Formula; Symmetry; Case; observed; Theory; Remark; Result
Cs₄Br₃Cl; Im3̄m; -; -; DFT (PBEsol); -; "hole mass (harmonic mean over directions) 1.024 m_e; shear modulus (Hill average) 9.79 GPa; Young's modulus (Hill average) 24.50 GPa; highest zone-centre vibration of the computed cell 87.39 cm⁻¹; energy of mixing from CsBr and CsCl in the Pm-3m structure 5.487 meV/atom; Poisson's ratio (Hill average) 0.251"
rock-salt AlAs; Fm-3m; neutral Al vacancy, 54-atom cell; -; LAK; -; density of states within about 0.4 eV of the Fermi level 0.365 states/eV per atom
Co₂GeSi; P2₁; -; -; MACE-MPA-0 (machine-learned potential); -; volume 11.5 Å³/atom
InGaAlSbAs₂; C2; -; -; SCAN; doubtful: it includes the strain energy of another functional's geometry; energy of mixing from InGaAlSb3 and InGaAlAs3 in the Imm2 structure 13.54 meV/atom
Mn₂SiGe; P2₁; (100) surface plane, 4.6-Å-thick slab; -; DFT (PBEsol); -; "mean distance to the nearest neighbour 2.380 Å; distance between the film's outermost nuclei 3.248 Å; shortest distance between two atoms 2.330 Å"
Hf₂TiN₃; P3̄m1; (101̄0) surface plane, 5.5-Å-thick slab; -; PET-OMAD-S (machine-learned potential); -; surface energy 2.86 J/m2
TiTaC₂; R3̄m; -; -; SevenNet-l3i5 (machine-learned potential); -; volume 10.7 Å³/atom
HfSSe; P3m1; 2D slab, 4-layer-thick film; -; RPBE; doubtful; electron affinity 4.96 eV
RuRhGa2; Fm-3m; (110) surface, 4.2 Å film; -; DFT (PBE); doubtful: it includes the strain energy of another functional's geometry; surface energy 1.68 J/m2
ScInN₂; P4/mmm; neutral scandium vacancy (V_{Sc}), calculated in a cell of 32 atoms; -; DFT (PBE); doubtful: the moment doesn't fit the electron count, so bands are partly filled on this k-mesh; "calculated widest gap near the Fermi level 0.357 eV; calculated gap between filled and empty levels 0.000 eV"
Na₄OBr₂; I4/mmm; (001) surface plane, 7.3-Å-thick slab; -; SevenNet-l3i5 (machine-learned potential); -; surface energy 0.13 J/m2
ZrTa₄C₅; C2/m; neutral carbon vacancy (V_{C}) (next to 5 Ta and 1 Zr), 30-atom supercell, elemental reference states; -; r2SCAN meta-GGA; -; formation energy 0.86 eV
Ge; P3̄m1; neutral hydrogen interstitial defect (Hᵢ), calculated in a cell of 36 atoms; -; DFT (PBEsol); -; largest shift of a host atom 0.453 Å
TiVNb2O8; C222; -; -; DFT (PBE); -; calculated band gap 0.00 eV
scheelite-type PbMoO₄; -; -; volume = 14.88 Å³/atom (diffraction); DFT (PBEsol); -; volume 14.7 Å³/atom
thenardite (Na2SO4); Fddd; (001) surface, 9.3 Å film; -; WC; -; calculated band gap 5.02 eV